DFT results

Within rVV10, C2H7NS in Cc is found to have an average volume per atom of 9.5 A^3/atom. As measured, C2H7NS (Cc) has a volume of 9.54 Å³/atom (193 K, diffraction).